Calculated properties

When ordered Hf$_{0.5}$Ti$_{0.5}$N (space group R3m) is calculated with PET-MAD-S 1.6 (machine-learned potential), the G$_{H}$ is 76.75 GPa, the E$_{Hill}$ is 202.6 GPa, the elastic tensor component C$_{11}$ is 296.5 GPa, the elastic tensor component C$_{12}$ is 145.3 GPa, the elastic tensor component C$_{13}$ is 122.1 GPa and the elastic tensor component C$_{33}$ is 311.7 GPa.

When PbS (Fm-3m) is measured, the volume is 26.15 Å³/atom (diffraction). When galena (PbS) (space group Fm-3m) is calculated with PBE, the average volume per atom is 27.0 Å3/atom.

We ran PBEsol on B$_{4}$As$_{3}$N (space group P$\bar{4}$3m) and found that its G$_{H}$ is 148.2 GPa, its E$_{Hill}$ is 344.2 GPa, its maximum zone-centre vibrational frequency of the computational cell is 807.8 cm-1, its energy relative to the composition-weighted average of BN and BAs in their F$\bar{4}$3m forms is 445.5 meV/atom, its ν$_{H}$ is 0.161 and its Vickers hardness H$_{V}$ from an empirical formula is 22.38 GPa.

We ran r²SCAN on ordered Sn$_{0.5}$Si$_{0.5}$O$_{2}$ (space group I$\bar{4}$) (under uniaxial strain of -1.2% in the [001] direction) and found that its a is 5.275 angstrom, its cell length c is 7.686 angstrom, its calculated density is 3.273 g/cc, its average nearest-neighbor distance ⟨d$_{NN}$⟩ is 1.677 angstrom, its shortest Si–X distance (X in the first shell) is 1.625 angstrom and its longest Si–neighbour distance in the first coordination sphere is 1.625 angstrom.